Calculated properties

r2SCAN+rVV10 predicts that CuPt-ordered Ga2SbAs (space group R3m) has a cell volume per atom of 25.5 Å³/atom. r2SCAN predicts that Mn4RbAsSe3 (space group Amm2) has a cell volume per atom of 28.7 Å³/atom. r2SCAN gives OsTc2C (space group P-3m1) a cell volume per atom of 11.9 Å³/atom. r2SCAN predicts that AcYO2Cl2 (space group Pmc21) has a cell volume per atom of 19.6 Å³/atom. Experimentally, BaSiF6 (R-3m) has a volume of 13.08 Å³/atom (diffraction). PBE predicts that BaSiF6 (space group R-3m) has a cell volume per atom of 13.7 Å³/atom. r2SCAN gives Lu2Cr4Al3C3 (space group C2/m) a cell volume per atom of 13.2 Å³/atom. In experiments on YOF (R-3m), the volume is 13.10 Å³/atom (diffraction). PBE predicts that rhombohedral YOF (space group R-3m) has a cell volume per atom of 13.4 Å³/atom. r2SCAN predicts that CaAu6Bi2 (space group P3m1) has a cell volume per atom of 21.4 Å³/atom. r2SCAN+rVV10 gives TiNi2S3 (space group P63/mmc) a cell volume per atom of 14.2 Å³/atom. r2SCAN gives BiRa4AsO (space group P4/nmm) a cell volume per atom of 40.0 Å³/atom. r2SCAN gives Cd2AuRhH2 (space group P4/mmm) a cell volume per atom of 13.1 Å³/atom. r2SCAN predicts that Ru3USi2 (space group P6/mmm) has a cell volume per atom of 15.9 Å³/atom. Measurements on MnLiBO3 (P-6) find a volume of 10.11 Å³/atom (diffraction). r2SCAN+U predicts that MnLiBO3 (space group P-1) has a cell volume per atom of 10.2 Å³/atom. r2SCAN gives ReCrWP (space group I-42m) a cell volume per atom of 13.6 Å³/atom. PBE gives cubic VBaO3 a cell volume per atom of 12.3 Å³/atom. r2SCAN+U predicts that CrMnGeO6 (space group Pm) has a cell volume per atom of 9.4 Å³/atom. PBE predicts that LuPbCsF6 (space group P-1) has a cell volume per atom of 17.6 Å³/atom. PBEsol gives BeNiHf (space group Pnma) a cell volume per atom of 12.9 Å³/atom. r2SCAN predicts that Be4CoLi (space group F-43m) (spin-restricted) has a cell volume per atom of 8.8 Å³/atom. r2SCAN predicts that Cu2BaO4 (space group Cmmm) has a cell volume per atom of 16.4 Å³/atom. r2SCAN predicts that GaIr4NiW2 (space group P4/mmm) has a cell volume per atom of 14.1 Å³/atom. r2SCAN predicts that ScPt4Al (space group I4/mmm) has a cell volume per atom of 15.3 Å³/atom. r2SCAN+rVV10 predicts that InGeTe (space group P-3m1) (no spin) has a cell volume per atom of 31.0 Å³/atom. As measured, Fe2As (P4/nmm) has a volume of 13.10 Å³/atom (diffraction). r2SCAN predicts that tetragonal Fe2As (space group P4/nmm) has a cell volume per atom of 13.0 Å³/atom. Experimentally, AgK2P (Cmcm) has a volume of 28.14 Å³/atom (diffraction). PBE predicts that AgK2P (space group Cmcm) has a cell volume per atom of 29.0 Å³/atom. r2SCAN gives Sn2NaSb2 (space group P-3m1) a cell volume per atom of 31.8 Å³/atom. Experimentally, KBF4 (Pnma) has a volume of 13.97 Å³/atom (diffraction). PBE gives KBF4 (space group F-43m) a cell volume per atom of 16.9 Å³/atom. PBE predicts that Nb5Ni4As4 (space group I4/m) has a cell volume per atom of 14.7 Å³/atom. r2SCAN+D4 predicts that Au3ScCl6 (space group C2/m) has a cell volume per atom of 24.3 Å³/atom. r2SCAN+U gives Mn3F8 (space group P2) a cell volume per atom of 13.0 Å³/atom. r2SCAN+rVV10 gives Sn3Nd2Sb5 (space group I4/mmm) a cell volume per atom of 30.7 Å³/atom. r2SCAN predicts that VCrSb4 (space group P4/nbm) has a cell volume per atom of 21.3 Å³/atom.